First-principles data

Calculations on InGa2P2Sb [Imm2] (-2.25% uniaxial strain along [010]) with TASK yield a calculated lowest direct bandgap of 1.091 eV.
With HSE06+D3, we obtain for rhombohedral Hf1 Se2 [R$\bar{3}$m] a calculated lowest direct bandgap of 2.217 eV. Experimentally, Hf1 Se2 (1T, P-3m1) has a smallest direct gap of 2.02 eV (reflectivity).
With DFT-HSE06, we obtain for chalcopyrite MgSiAs2 [I-42d] (-3% biaxial strain in the (110) plane) a calculated lowest direct bandgap of 1.562 eV. In experiments on unstrained MgSiAs2 (I-42d), the band gap is 1.83 eV.
With DFT-HSE06, we obtain for trigonal Ba3 Nb2 O9 Sr1 [P$\bar{3}$m1] a calculated lowest direct bandgap of 4.599 eV.
With DFT-HSE06, we obtain for orthorhombic ordered In$_{0.5}$Al$_{0.5}$P$_{0.5}$As$_{0.5}$ [Pmm2] (-3.6% biaxial strain in the (010) plane, other dimensions held) a calculated lowest direct bandgap of 1.870 eV.
Calculations on trigonal Br2 Cl1 Rb3 [P$\bar{3}$m1] with MS2 yield a calculated lowest direct bandgap of 4.982 eV.
With r2SCAN0, we obtain for trigonal ordered Mg$_{0.25}$Hg$_{0.5}$Zn$_{0.25}$Te [P3m1] (on the lattice of CdHg2ZnTe4) a calculated lowest direct bandgap of 1.708 eV.
With DFT-HSE06, we obtain for rhombohedral ordered AlP$_{0.5}$Sb$_{0.5}$ [R3m] (at 3 GPa) a calculated lowest direct bandgap of 1.264 eV.
With DFT-HSE06, we obtain for rhombohedral ordered In$_{0.4}$Ga$_{0.2}$Al$_{0.4}$N [R3m] a calculated lowest direct bandgap of 1.837 eV.
Calculations on pyrite-type SiO2 [Pa-3] with PBE0 yield a calculated lowest direct bandgap of 7.402 eV. Experiment gives SiO2 (P42/mnm) an optical gap of 8.75 eV (single crystal, 290 K, optical absorption threshold).
Calculations on Bi3S3O2 [I4/mmm] (-3% uniaxial strain along [100]) with rVV10 (remark: doubtful: the gap is so narrow that the bands may be crossed or inverted) yield a calculated lowest direct bandgap of 0.201 eV.
Calculations on tetragonal Cl2 Cs2 I2 Sn1 [I4/mmm] (-0.8% biaxial strain in the (100) plane) with DFT-HSE06 yield a calculated lowest direct bandgap of 2.121 eV, an energy relative to the unstrained structure of 0.535 meV per atom and an average of the two in-plane principal stresses (tension taken as positive) of -0.251 GPa. Experimentally, unstrained Cl2 Cs2 I2 Sn1 (I4/mmm) has an optical gap of 2.62 eV.
Calculations on cubic ordered K$_{0.5}$Na$_{0.5}$TaO$_3$ [Fm$\bar{3}$m] (-4.5% biaxial strain in the (001) plane) with DFT-HSE06 yield a calculated lowest direct bandgap of 3.758 eV, an energy relative to the unstrained structure of 100.0 meV per atom and an average of the two in-plane principal stresses (tension taken as positive) of -31.41 GPa.
Calculations on tetragonal Ba2 F1 O3 Sc1 [P4/nmm] with DFT-r2SCAN yield a calculated lowest direct bandgap of 4.188 eV.
With DFT-PBEsol, we obtain for Al4CN2O [I-42m] a calculated lowest direct bandgap of 2.396 eV.
Calculations on monoclinic Pb1 S1 [P2$_1$/m] (at 1.5 GPa) with M06-SX yield a calculated lowest direct bandgap of 1.393 eV. As measured, Pb1 S1 (rocksalt, Fm-3m) at ambient pressure has a smallest direct gap of 0.41 eV (300 K).
With DD-RSH-CAM+SOC, we obtain for rhombohedral K1 La1 S2 [R$\bar{3}$m] (+3% uniaxial strain along [1-100]) a calculated lowest direct bandgap of 4.508 eV.
Calculations on rhombohedral ordered AlAs$_{0.25}$Sb$_{0.75}$ [R3m] with DFT-HSE06 yield a calculated lowest direct bandgap of 1.094 eV, a direction-averaged hole mass m$_h$ (harmonic mean) of 0.215 mₑ, a polycrystalline shear modulus in the Voigt-Reuss-Hill approximation of 34.66 GPa, an isotropic Young's modulus in the Voigt–Reuss–Hill (VRH) scheme of 87.10 GPa, a single-crystal elastic constant C11 of 110.6 GPa and a single-crystal elastic constant C12 of 35.94 GPa.
With revPBE0+SOC, we obtain for rhombohedral F2 Fr1 K1 [R$\bar{3}$m] a calculated lowest direct bandgap of 7.842 eV.
With DFT-HSE06, we obtain for cubic K1 Na1 Rb1 Sb1 [F$\bar{4}$3m] a calculated lowest direct bandgap of 0.670 eV.
With DD-PBE0, we obtain for beta-C$_2$H$_2$O$_4$ (at 3 GPa) a calculated lowest direct bandgap of 7.186 eV.
With DFT-HSE06, we obtain for YSc5WO12 [P1] a calculated lowest direct bandgap of 4.776 eV.
With DFT-HSE06, we obtain for CsZnBiF6 [P312] a calculated lowest direct bandgap of 6.176 eV.
With rVV10, we obtain for monoclinic Ca1 Cl1 I1 [C2/m] (+3% uniaxial strain along [001], other dimensions held) a calculated lowest direct bandgap of 3.902 eV.